Simulation summary

According to DFT-LDA, the hafnium oxide HfO2 in P-3m1 has an atomic volume of 13.5 A^3/atom. Measurements on HfO2 (P21/c) find a volume of 11.53 Å³/atom (diffraction).
At the MACE-MPA-0 (machine-learned potential) level, CsCl-type NbRu shows an atomic volume of 16.1 A^3/atom. Experiment gives NbRu (Pm-3m) a volume of 16.14 Å³/atom (diffraction).
According to r²SCAN, ilmenite-type MnSnO3 (-2.25% (0001) biaxial strain) has an atomic volume of 11.8 A^3/atom. When unstrained MnSnO3 (R-3) is measured, the volume is 12.02 Å³/atom (diffraction).
According to GGA-PBE, cubic AlP has an atomic volume of 20.9 A^3/atom.